Computed values

hawleyite (cadmium sulfide) by DFT (r2SCAN) → volume 25 Å³ per atom [expt.: volume = 24.81 Å³/atom (diffraction)]
Pt4Pd [R-3m], +1.6% biaxial strain in the (0001) plane by DFT (PBE) → volume 16 Å³ per atom
β-silicon nitride, -1% biaxial strain in the (10-10) plane by GFN1-xTB (tight binding) → volume 11 Å³ per atom [expt.: unstrained Si3N4 (P63/m): volume = 10.39 Å³/atom (200 K, diffraction)]
CuAu-I-type Ga<sub>2</sub>AsSb by PBE+D3(BJ) → volume 26 Å³ per atom
Cu<sub>4</sub>NCl [#215] by SevenNet-l3i5 (machine-learned potential) → volume 16 Å³ per atom
AlTi<sub>6</sub>SiC<sub>4</sub> [#187], +2% biaxial strain in the (0001) plane by DFT (PBE) → volume 13 Å³ per atom
zinc oxide [#216] by DFT (r2SCAN) → volume 12 Å³ per atom [expt.: ZnO (P63mc): volume = 11.90 Å³/atom (293 K, diffraction)]
TiTaSi2 [P-6m2], -2.4% biaxial strain in the (010) plane by PET-OMAD-S (machine-learned potential) → volume 15 Å³ per atom
NbMn2 [P63/mmc] by SevenNet-0 (machine-learned potential) → volume 13 Å³ per atom
SnHfSSe<sub>3</sub> [#156], -1.5% biaxial strain in the (0001) plane by PBE+D3(BJ) → volume 24 Å³ per atom
CaCNSb [#160] by DFT (PBE) → volume 24 Å³ per atom
α-Mg3Bi2 [P-3m1] by SevenNet-0 (machine-learned potential) → volume 29 Å³ per atom
AlB<sub>2</sub>N<sub>2</sub>P [#156] by DFT (r2SCAN) → volume 10 Å³ per atom
3R-tungsten disulfide by GFN1-xTB (tight binding) → volume 17 Å³ per atom [expt.: volume = 17.74 Å³/atom (diffraction)]
ZrSc<sub>2</sub>PbO<sub>6</sub> [#123] by SevenNet-0+D3(BJ) (machine-learned potential) → volume 13 Å³ per atom
Al<sub>2</sub>NiAg [#187] by EAM (force field) (remark: doubtful: it relaxed to a cell whose proportions differ from the given one's by over 8%) → volume 15 Å³ per atom
hafnium germanate [#88] by DFT (PBEsol) → volume 10 Å³ per atom [expt.: volume = 10.34 Å³/atom (diffraction)]
WMoN2 [P-3m1], +1% biaxial strain in the (11-20) plane by DFT (PBE) → volume 10 Å³ per atom
GaAlCu<sub>2</sub>O<sub>4</sub> [#164], -2.4% biaxial strain in the (10-10) plane by SevenNet-l3i5 (machine-learned potential) → volume 10 Å³ per atom
Sc<sub>2</sub>InBN<sub>4</sub> [#8] by DFT (PBE) → volume 14 Å³ per atom
Ru2Si [P63/mmc] by SevenNet-0 (machine-learned potential) → volume 13 Å³ per atom
TiSi2-type Al<sub>2</sub>Ru, -2% uniaxial strain along [100] by PET-MAD-S 1.6 (machine-learned potential) → volume 14 Å³ per atom
Sc<sub>2</sub>PCl<sub>3</sub> [#123], -1.5% uniaxial strain along [110] by DFT (PBEsol) → volume 22 Å³ per atom
Bi<sub>2</sub>Cd<sub>2</sub>S<sub>4</sub>IBr [#8], +2.4% biaxial strain in the (001) plane by DFT (PBEsol) → volume 26 Å³ per atom
CrHf<sub>3</sub>N<sub>4</sub> [#12] by DFT (PBEsol) → volume 11 Å³ per atom
CrNb<sub>3</sub>O<sub>8</sub> [#71] by SevenNet-l3i5 (machine-learned potential) → volume 12 Å³ per atom
Ag<sub>2</sub>Sc [#139], +1.5% uniaxial strain along [110] by PET-OMat-S (machine-learned potential) → volume 19 Å³ per atom
cubic perovskite calcium titanate, at 8 GPa by PET-OMAD-S (machine-learned potential) → volume 11 Å³ per atom [expt.: CaTiO3 (Pnma) at ambient pressure: volume = 11.18 Å³/atom (diffraction)]
PbSiGe<sub>2</sub> [#160] by DFT (PBE) → volume 28 Å³ per atom
SnGeSi14 [P-42m] by PET-OMAD-S (machine-learned potential) → volume 21 Å³ per atom
InB<sub>6</sub>N<sub>7</sub> [#42] by PBE+D3 → volume 10 Å³ per atom
beta-tridymite SiO2 [P63/mmc], +2.4% uniaxial strain along [11-20] by Vashishta (force field) → volume 17 Å³ per atom [expt.: unstrained SiO2 (P63/mmc): volume = 15.23 Å³/atom (diffraction)]